Simulation summary

[rVV10] BSe (R3m): theoretical energy gap = 1.69 eV
[HSE06] Nb2Te (C2/m), (110) surface, 10.2 Å film: theoretical energy gap = 0.00 eV
[BEEF-vdW] CoCuF6 (C2/m), Cd_Cu, 1 in 4 (remark: doubtful: it includes the strain energy of another functional's geometry): substitution energy E_sub = -1.07 eV
[HSE06] anti-rutile Ti2N (remark: doubtful: it includes the strain energy of another functional's geometry): formation energy = -1.43 eV/atom [observed: formation enthalpy -397.4 kJ/mol, or -1.373 eV/atom (handbook value quoted as experimental)]
[WC] AuAg2In(100) surface (I-4m2), 4.2 Å film (remark: doubtful): average DOS within approximately ±0.2 eV of the Fermi level = 0.285 states/eV per atom
[PBEsol] FeCo6P4 (P-6m2) (remark: not the ground state): lattice parameter a = 6.456 Å, unit-cell edge length c = 3.256 Å
[r2SCAN] YRhPO (P4/nmm), (100) surface, 3.9 Å film: surface energy per unit area = 1.26 J m-2
[LDA] Mo2RuNi (I4/mmm), (100) surface, 3.8 Å film (remark: doubtful): average DOS within approximately ±0.2 eV of the Fermi level = 1.042 states/eV per atom
[r2SCAN] In3Se2S2 (R3m): average DOS within approximately ±0.4 eV of the Fermi level = 0.322 states/eV per atom
[PBEsol] Ti2W2C3(001) surface (C2/m), 10.3 Å film: surface energy per unit area = 3.01 J m-2
[HSE03] HgSb2 (P-3m1), Bi_Sb, 16.7% Bi: average DOS within approximately ±0.4 eV of the Fermi level = 0.313 states/eV per atom
[HSE06] Ra2PbTeO6 (Fm-3m), (110) surface, 9.2 Å film: E_vac − E_CBM = 3.29 eV
[r2SCAN] Ni6BSn2 (Fm-3m), (111) surface, 4.3 Å film (remark: doubtful): average DOS within approximately ±0.2 eV of the Fermi level = 0.727 states/eV per atom
[r2SCAN+SOC] Pt2Al3 (P-3m1), Ga_Pt, 1 in 18 (remark: doubtful: it includes the strain energy of another functional's geometry): substitution energy E_sub = 2.72 eV
[HSE06] Mg2SeI2, neutral Se vacancy in a sheet, 35-atom cell: valence band maximum below the vacuum level = 4.98 eV
[rev-vdW-DF2] Sn4Te5 (P-3m1), S_Te (site 1 of 3), 5% S: average DOS within approximately ±0.4 eV of the Fermi level = 0.510 states/eV per atom
[LDA] CaMg8Rh4 (I4/mmm) (remark: doubtful: the average over energy may be far from the value at the Fermi level itself, and can even change the other way): average DOS within approximately ±0.4 eV of the Fermi level = 0.498 states/eV per atom
[PBEsol] HfPd5Al (P4/mmm), Cd_Pd (12-fold site), 1 in 20: substitution energy E_sub = 0.92 eV
[r2SCAN] Ga3AsSb2 (Pmm2), neutral As interstitial, 24-atom cell: largest host-atom relaxation distance = 1.346 Å
[r2SCAN] SrAuP (I-4m2), O_i^×, 30-atom cell: average DOS within approximately ±0.4 eV of the Fermi level = 0.149 states/eV per atom
[r2SCAN] Ta4Ir(100) surface (I4/m), 7.1 Å film: average distance from each atom to its closest neighbor = 2.689 Å, z_max − z_min of the slab's atomic positions = 6.207 Å, minimum nearest-neighbour distance = 2.666 Å
[optPBE-vdW] Ti2MoSeTe5 (Cm): average DOS within approximately ±0.4 eV of the Fermi level = 0.798 states/eV per atom
[LDA] In7P6As (R3m), Cd substituting for In (site 2 of 7), 1 in 21 (remark: doubtful: it includes the strain energy of another functional's geometry): substitution energy E_sub = 0.97 eV
[r2SCAN+rVV10] Ni2CuAl2 (R3m), V_Al^× (next to 6 Al, 3 Cu and 3 Ni), 35-atom cell, from the pure elements: E_f = 1.49 eV
[PBEsol] MgZrSb2 (P-3m1), (10-10) surface, 10.6 Å film: average DOS within approximately ±0.2 eV of the Fermi level = 0.378 states/eV per atom
[HSE06] Cs2TlTiBr6 (I4/mmm), Se substituting for Br, 1 in 18: theoretical HOMO-LUMO gap = 2.331 eV, total spin magnetic moment of the cell = 2 μ_B, largest atomic spin magnetic moment = 0.912 μ_B
[PBEsol] YAu2In, (11-20) film, about 9 Å thick (on the ordered crystal's own axes), with Cu for the outermost Au: average distance from each atom to its closest neighbor = 2.755 Å, distance between the outermost atomic planes = 7.469 Å, distance from a substituted site to the nearest host atom in the film = 2.662 Å
[PBEsol] La5Ga2(001) surface (C2/c), 13.0 Å film: surface energy per unit area = 1.02 J m-2
[r2SCAN] Ca3Zr3Te3S2O16 (P1), far pair: E_int of the pair (< 0 for attraction) = -0.082 eV
[rev-vdW-DF2] ordered SnS1.5Se0.5 (P3m1), As_S (site 4 of 6), 1 in 18: substitution energy E_sub = 1.97 eV
[r2SCAN] Y3ScC2Se2 (P3m1), (11-20) surface, 9.1 Å film: E_vac − E_CBM = 3.35 eV
[LDA] AgIn5S4Se4 (P-42m), P substituting for Se, 1 in 8 (remark: doubtful: the k-mesh, or the interpolation on it, may be too coarse): total spin magnetic moment of the cell = 0.228 μ_B, largest atomic spin magnetic moment = 0.082 μ_B